Q: What does r²SCAN give for molybdenum (Mo) [Im-3m, no. 229]?
A: The average volume per atom is 15.7 A^3/atom.
In experiments on Mo (Im-3m), the volume is 15.59 Å³/atom (diffraction).

Q: What does PET-OMAD-S (machine-learned potential) give for PbNbO3 [Pm-3m]?
A: The average volume per atom is 13.2 A^3/atom.

Q: What does PBEsol give for high quartz (silicon dioxide) (at 6 GPa)?
A: The average volume per atom is 13.3 A^3/atom.
Experimentally, SiO2 (P6222) at ambient pressure has a volume of 13.23 Å³/atom (diffraction).

Q: What does PBEsol give for AlFe2Si [Fm-3m]?
A: The average volume per atom is 10.7 A^3/atom.